Calculated properties

ordered Hf<sub>0.5</sub>Zr<sub>1.5</sub>Pt in P4mm / r2SCAN+SOC / volume 20 Å³/atom
W in Im-3m, ε_[110] = +2.25%, uniaxial / GFN1-xTB (tight binding) / volume 17 Å³/atom; vs experiment: unstrained W (Im-3m): volume 15.85 Å³/atom (diffraction)
ordered Si<sub>0.5</sub>Ge<sub>0.25</sub>Sn<sub>0.25</sub> in P3m1, (10-10)-plane biaxial strain: -1% / WC / volume 24 Å³/atom
RbLuRuH<sub>6</sub> in F-43m / r2SCAN meta-GGA / volume 11 Å³/atom
WMo<sub>2</sub>S<sub>2</sub>Se<sub>4</sub> in Cm / r2SCAN+D3(BJ) / volume 20 Å³/atom
InGa3P2Sb2 in P3m1 / DFT (PBEsol) / volume 26 Å³/atom
SrCaAuP in F-43m / r2SCAN meta-GGA / volume 25 Å³/atom
ScRhPtZn in F-43m / MS1 / volume 15 Å³/atom
La<sub>2</sub>Se<sub>3</sub> in Pnma / r2SCAN+SOC / volume 28 Å³/atom
orthorhombic SiS<sub>2</sub> / rev-vdW-DF2 / volume 24 Å³/atom; vs experiment: volume 24.65 Å³/atom (diffraction)
IrPd in P4/mmm / DFT (PBEsol) / volume 14 Å³/atom
ScAgO<sub>2</sub> in P6<sub>3</sub>/mmc, pressurized to 16 GPa / r2SCAN meta-GGA / volume 13 Å³/atom